{"formula": "trigonal Hf2TiS3Se3", "sg": "P3m1", "xc": "PBE+D3(BJ)", "V/N [Å³/atom]": 21.8}
{"formula": "trigonal TiNbVN3", "sg": "P3m1", "xc": "WC", "D(E) averaged from about 0.4 eV below to about 0.4 eV above E_F [states/eV per atom]": 0.460}
{"formula": "tetragonal Pb2BiVO6", "sg": "P4/mmm", "xc": "PBEsol", "remark": "not the ground state", "lattice parameter a [angstrom]": 4.164, "length of lattice vector c [angstrom]": 8.113, "volumetric mass density [g/cm^3]": 9.095, "average distance from each atom to its closest neighbor [angstrom]": 2.117}
{"formula": "trigonal ordered MoS1.5Se0.5", "sg": "P-3m1", "case": "ordered, space group P-3m1, 20% unlike pairs", "xc": "GFN1-xTB (tight binding)", "remark": "doubtful: it relaxed to a cell whose proportions differ from the given one's by over 8%", "V/N [Å³/atom]": 18.5}
{"formula": "Fe3AlH", "sg": "Pm-3m", "xc": "LDA", "formation energy from the elements [eV atom⁻¹]": -0.25}
{"formula": "W3S4Se2", "case": "2D slab", "xc": "PBE", "calculated minimum direct band gap [eV]": 1.735}
{"formula": "monoclinic TiSn3S4Se4", "sg": "C2/m", "case": "[001] axis strained uniaxially by -2.4%", "xc": "r2SCAN", "V/N [Å³/atom]": 24.4}
{"formula": "rhombohedral ReSSe", "sg": "R3m", "xc": "PBE+D3(BJ)", "elastic tensor component C13 [GPa]": 37.99, "elastic tensor component C33 [GPa]": 62.84, "elastic tensor component C44 [GPa]": 10.52, "ν_H": 0.290}
{"formula": "Na2Li3F5", "sg": "I4/mmm", "case": "+3% biaxial strain in the (001) plane", "xc": "PET-MAD-S 1.6 (machine-learned potential)", "elastic strain energy [meV atom⁻¹]": 6.596, "average in-plane normal stress (+ tensile, − compressive) [GPa]": 3.223}
{"formula": "rock-salt HfN", "case": "at p = 20 GPa", "xc": "MACE-MPA-0 (machine-learned potential)", "remark": "without LO-TO splitting", "highest Γ-point phonon frequency [cm⁻¹]": 458}
{"formula": "cubic NiSn", "sg": "Pm-3m", "xc": "PBEsol", "volumetric mass density [g/cm^3]": 9.374, "average distance from each atom to its closest neighbor [angstrom]": 2.733, "lattice parameter a [angstrom]": 3.156, "average distance from the Sn site to its 8 nearest neighbors [angstrom]": 2.733}
{"formula": "PbZnSSe", "sg": "R3m", "xc": "SevenNet-l3i5 (machine-learned potential)", "remark": "doubtful: it relaxed to a cell whose proportions differ from the given one's by over 8%", "elastic tensor component C11 [GPa]": 19.67, "elastic tensor component C12 [GPa]": 75.34, "elastic tensor component C13 [GPa]": 4.42, "elastic tensor component C33 [GPa]": 19.02, "elastic tensor component C44 [GPa]": -19.02}
{"formula": "WPt3", "sg": "I4/mmm", "case": "-2.25% biaxial strain in the (001) plane, other dimensions held", "xc": "r2SCAN", "D(E) averaged from about 0.2 eV below to about 0.2 eV above E_F [states/eV per atom]": 0.575, "⟨v_F⟩ [10⁵ m/s]": 5.158, "elastic strain energy [meV atom⁻¹]": 34.65, "average in-plane normal stress (+ tensile, − compressive) [GPa]": -17.41}
{"formula": "orthorhombic La3TaO7", "sg": "Cmmm", "case": "under biaxial strain of +0.5% in the (001) plane", "xc": "PBE", "remark": "doubtful", "directional harmonic mean hole mass ⟨1/m_h*⟩⁻¹ [m_e]": 1.492}
{"formula": "trigonal CoZnO2", "sg": "P3m1", "xc": "PBEsol", "remark": "doubtful", "D(E) averaged from about 0.4 eV below to about 0.4 eV above E_F [states/eV per atom]": 0.549, "spin polarisation near the Fermi level [%]": -70.45}
{"formula": "InScN2", "sg": "C2/m", "xc": "PBEsol", "remark": "doubtful", "directional harmonic mean hole mass ⟨1/m_h*⟩⁻¹ [m_e]": 0.603}
{"formula": "trigonal WSi3C4", "sg": "P3m1", "case": "under biaxial strain of +0.75% in the (0001) plane", "xc": "r2SCAN", "lattice parameter a [angstrom]": 3.115, "length of lattice vector c [angstrom]": 21.11, "volumetric mass density [g/cm^3]": 5.916, "average distance from each atom to its closest neighbor [angstrom]": 1.920, "minimum first-shell distance around Si [angstrom]": 1.889, "first-shell Si bond distance (max.) [angstrom]": 1.905}
{"formula": "CoAg2Cu", "sg": "Ama2", "case": "-2% uniaxial strain along [010]", "xc": "PBEsol", "net magnetic moment μ [μ_B/atom]": 0.35}
{"formula": "TiNbGe2", "sg": "Amm2", "case": "+0.75% biaxial strain in the (100) plane", "xc": "PBEsol", "first-shell Ti bond distance (max.) [angstrom]": 3.083, "ε_⊥ (normal to the (100) plane) [%]": -0.602}
{"formula": "monoclinic In5AlP6", "sg": "Pm", "case": "under biaxial strain of -2% in the (001) plane", "xc": "PBE", "average electron effective mass [m_e]": 0.08}
{"formula": "orthorhombic TiSiO4", "sg": "Cmmm", "case": "under biaxial strain of -0.5% in the (001) plane", "xc": "PET-OMat-S (machine-learned potential)", "V/N [Å³/atom]": 9.3}
{"formula": "tetragonal CuMnAs", "sg": "P4/nmm", "case": "+3% (001) biaxial strain, out-of-plane dimension fixed", "xc": "MACE-MPA-0 (machine-learned potential)", "elastic strain energy [meV atom⁻¹]": 9.671, "average in-plane normal stress (+ tensile, − compressive) [GPa]": 3.375}
{"formula": "hexagonal BN", "case": "at p = 4.5 GPa", "xc": "r²SCAN+rVV10", "V/N [Å³/atom]": 8.2, "experimental value": "BN (P63/mmc) at ambient pressure: volume 9.04 Å³/atom (diffraction)"}
{"formula": "rhombohedral AuFeSe2", "sg": "R3m", "xc": "revPBE", "V/N [Å³/atom]": 25.0}